Simulation summary

Within PBEsol, Sr2AgZn in Amm2 is found to have a v<sub>t</sub> (polycrystal) of 1.666 km s⁻¹ and an elastic-constant Debye temperature T<sub>D</sub> of 177.9 K.
hexagonal Zr<sub>2</sub>AgAuZn<sub>2</sub> in P-6m2 was studied in r2SCAN, where its volume per atom equals 17.7 Å³ per atom.
Within r2SCAN, tetragonal VIr<sub>2</sub>Rh in P4/mmm (biaxially strained by +2% in the (110) plane) is found to have a theoretical band gap of 0.00 eV.
InGa2Al2P5 in I-4m2 was studied in PET-MAD-S 1.6 (machine-learned potential), where its bulk modulus B equals 77 GPa.
Within r2SCAN+D3(BJ), rhombohedral HgGaSSe in R3m (remark: without LO-TO splitting) is found to have a maximum zone-center phonon frequency (no LO-TO splitting) of 302 1/cm.
orthorhombic Y<sub>4</sub>AsBiSb<sub>2</sub> in Cmmm was studied in r2SCAN, where its enthalpy of formation equals -1.43 eV per atom.
hexagonal TaC in P-62m was studied in HSE06, where its theoretical band gap equals 0.00 eV.
Within HSE06, tetragonal RuNiZn<sub>2</sub> in P4/mmm (lattice parameters set to FeNiZn<sub>2</sub> values) is found to have a density of electronic states g(E) within roughly 0.2 eV on either side of the Fermi level of 0.695 states/eV per atom and a ⟨v<sub>F</sub>⟩ of 4.424 10⁵ m/s.
Within PET-OMat-S (machine-learned potential), cubic LaAgZn<sub>2</sub> in Fm-3m is found to have a volume per atom of 21.2 Å³ per atom.
Within PBEsol+SOC, tetragonal Pd<sub>3</sub>NiZn<sub>2</sub> in P4/mmm is found to have a theoretical band gap of 0.00 eV.
LuAlO3 in Imma was studied in DD-PBE0, where its theoretical minimum direct band gap equals 6.857 eV.
Within r2SCAN+D3(BJ), monoclinic InSbSe<sub>3</sub> in P2<sub>1</sub>/m is found to have a volume per atom of 26.5 Å³ per atom.
cubic VWTaRu in F-43m was studied in r2SCAN, where its VRH Poisson's ratio equals 0.318, its longitudinal sound velocity v<sub>l</sub> (polycrystalline) equals 5.336 km s⁻¹, its v<sub>t</sub> (polycrystal) equals 2.755 km s⁻¹ and its elastic-constant Debye temperature T<sub>D</sub> equals 371.2 K.
Within HLE17, BaHf$_{3}$Se$_{8}$Sr in Cm, #8 (remark: doubtful) is found to have an average electron effective mass of 0.80 m0.
monoclinic SrZrAs<sub>2</sub>O<sub>8</sub> in C2/m (P = 12 GPa) was studied in WC, where its theoretical band gap equals 3.41 eV.
Within MACE-MPA-0 (machine-learned potential), tetragonal Mg<sub>2</sub>YPt<sub>2</sub> in I4/mmm is found to have an enthalpy of formation of -0.89 eV per atom.
tetragonal SiS<sub>2</sub> (-1.5% strain applied along the [001] axis) was studied in HSEsol, where its theoretical band gap equals 4.14 eV.
Within SevenNet-l3i5 (machine-learned potential), Pb5Sn3 in R3m is found to have a stiffness matrix element C44 of 3.71 GPa, a VRH Poisson's ratio of 0.457, a longitudinal sound velocity v<sub>l</sub> (polycrystalline) of 2.189 km s⁻¹, a v<sub>t</sub> (polycrystal) of 0.614 km s⁻¹ and an elastic-constant Debye temperature T<sub>D</sub> of 59.85 K.
orthorhombic ZrVW in Imma was studied in SCAN, where its density of electronic states g(E) within roughly 0.2 eV on either side of the Fermi level equals 1.126 states/eV per atom.
rhombohedral LaHBrI in R3m was studied in r2SCAN+D3(BJ), where its lowest zone-centre optic mode frequency (negative when imaginary) equals 81.17 1/cm.
cubic ordered Hf<sub>0.5</sub>Zr<sub>0.5</sub>Zn in Fm-3m was studied in r2SCAN, where its theoretical band gap equals 0.00 eV.
trigonal KYS<sub>2</sub> in P-3m1 was studied in HSE06, where its volume per atom equals 26.2 Å³ per atom. In the lab, KYS2 (R-3m) shows a volume of 25.54 Å³/atom (293 K, diffraction).
Within vdW-DF-C09, CaCu4Tl in F-43m is found to have a theoretical band gap of 0.00 eV.
Within r2SCAN, Li2InBr3 in P-4m2 (at 4 GPa) is found to have a lattice parameter a of 3.845 angstrom, a c-axis lattice parameter of 9.658 angstrom, a crystal density of 4.285 g/cm³, an average nearest-neighbor distance of 2.566 angstrom and a d<sub>avg</sub> (Br site to first-shell neighbours) of 2.420 angstrom.
monoclinic ordered Sr<sub>0.5</sub>Ca<sub>1.5</sub>Bi<sub>3</sub> in C2 was studied in r2SCAN, where its longitudinal sound velocity v<sub>l</sub> (polycrystalline) equals 2.897 km s⁻¹, its v<sub>t</sub> (polycrystal) equals 1.479 km s⁻¹ and its elastic-constant Debye temperature T<sub>D</sub> equals 153.4 K.
orthorhombic LuAuOSe in Cmme was studied in MACE-MPA-0 (machine-learned potential), where its enthalpy of formation equals -1.92 eV per atom.
Within optPBE-vdW, cubic MgScPtAu in F-43m is found to have a density of electronic states g(E) within roughly 0.2 eV on either side of the Fermi level of 0.538 states/eV per atom, a ⟨v<sub>F</sub>⟩ of 7.416 10⁵ m/s, a shear modulus (VRH average) of 36.25 GPa, an E<sub>Hill</sub> of 98.02 GPa, a stiffness matrix element C11 of 142.2 GPa and a stiffness matrix element C12 of 94.63 GPa.
orthorhombic MoAl in Cmcm was studied in HSE06, where its density of electronic states g(E) within roughly 0.2 eV on either side of the Fermi level equals 0.584 states/eV per atom and its ⟨v<sub>F</sub>⟩ equals 4.374 10⁵ m/s.
cubic AgBC<sub>4</sub>N<sub>4</sub> in P-43m (ε = +2.25% along [111], all other strain components zero) was studied in MVS, where its theoretical minimum direct band gap equals 4.777 eV.
cubic PtSn in P2<sub>1</sub>3 (lattice parameters set to RhSn values) was studied in HSE06, where its density of electronic states g(E) within roughly 0.4 eV on either side of the Fermi level equals 0.291 states/eV per atom.
tetragonal BaMg<sub>2</sub>As<sub>2</sub> in I4/mmm was studied in r2SCAN+rVV10, where its volume per atom equals 25.5 Å³ per atom.
Within PBEsol, ZnSiF6 in R-3 is found to have a lowest zone-centre optic mode frequency (negative when imaginary) of 114.5 1/cm, an average electronic part of the relative permittivity of 2.190, a directionally averaged long-wavelength refractive index of 1.480 and an optical anisotropy Δn (n<sub>e</sub> − n<sub>o</sub>) of 0.006.